{"compound": "Ge3Se4O2", "space_group": "P1", "system": "biaxially strained by -2.4% in the (010) plane", "method": "r2SCAN", "remark": "without LO-TO splitting", "highest Γ-point phonon frequency [cm-1]": 801}
{"compound": "ordered Sb2Se0.5Te2.5", "space_group": "C2/m", "method": "LDA", "heat of formation [eV atom⁻¹]": -0.05}
{"compound": "ordered GaSb0.75P0.25", "space_group": "P-43m", "system": "-4.5% strain along the [111] axis, no transverse cell relaxation", "method": "r2SCAN", "minimum optical phonon frequency ω_min at the Γ point (imaginary modes negative) [cm-1]": 58.97}
{"compound": "BaLaNi2Bi2", "space_group": "P-3m1", "method": "AM05", "V/N [Å^3/atom]": 26.3}
{"compound": "Nb2OsNiSn2", "space_group": "I-42d", "method": "HSE06", "theoretical min. direct gap [eV]": 0.935}
{"compound": "TeSe2", "space_group": "C2/m", "system": "+2% uniaxial strain along [001]", "method": "optB86b-vdW", "remark": "doubtful: it relaxed to a cell whose proportions differ from the given one's by over 8%", "E_strain [meV per atom]": 1.801, "uniaxial normal stress (compression negative) [GPa]": 1.099}
{"compound": "Ga3Al3TeSe2S3", "space_group": "P31m", "method": "rVV10", "minimum optical phonon frequency ω_min at the Γ point (imaginary modes negative) [cm-1]": 66.53}
{"compound": "half-Heusler TiIrSb", "space_group": "F-43m", "system": "-2.4% axial strain in the [110] direction", "method": "AM05", "theoretical electronic band gap [eV]": 0.67, "measured": "unstrained TiIrSb (F-43m): optical gap = 2.4 eV (diffuse reflectance)"}
{"compound": "B19 TiPt", "system": "biaxially strained by -2% in the (001) plane", "method": "MACE-MPA-0 (machine-learned potential)", "minimum optical phonon frequency ω_min at the Γ point (imaginary modes negative) [cm-1]": 64.74}
{"compound": "Cs2TeCl4Br2", "space_group": "I4/mmm", "method": "WC", "electron effective mass m* [m_e]": 0.50}
{"compound": "Na2RuO2Cl4", "space_group": "I4/mmm", "method": "HSE06", "theoretical min. direct gap [eV]": 3.253}
{"compound": "ordered Ba0.5Ca0.5AgTeF", "space_group": "P4mm", "system": "pressure: 1 GPa", "method": "HSE06", "theoretical electronic band gap [eV]": 2.27}